First-principles data

orthorhombic Ga<sub>2</sub>SSe<sub>2</sub> in Imm2 by DFT (PBEsol) → atomic volume 23.5 Å^3/atom
hexagonal NiRhTa in P6<sub>3</sub>/mmc by r2SCAN meta-GGA → atomic volume 13.8 Å^3/atom
monoclinic BiIn<sub>6</sub>SbTe<sub>4</sub> in C2/m by OFR2 → atomic volume 28.9 Å^3/atom
AgAuSn4 in P4/mmm by DFT-LDA → atomic volume 24.6 Å^3/atom
monoclinic RuPSe in P2<sub>1</sub>/c, under 6 GPa by DFT (PBEsol) → atomic volume 15.5 Å^3/atom
NiAs-type IrSb, +2.4% uniaxial strain parallel to [1-100] by DFT (PBEsol) → atomic volume 19.4 Å^3/atom
cubic Cr<sub>2</sub>Ti in Fd-3m, (001) in-plane biaxial strain of +1.5% by DFT (PBEsol) → atomic volume 13.2 Å^3/atom [experiment: unstrained Cr2Ti (P63/mmc): volume = 14.05 Å³/atom (diffraction)]
Y2ZrAs3 in I4/mmm by BEEF-vdW → atomic volume 23.2 Å^3/atom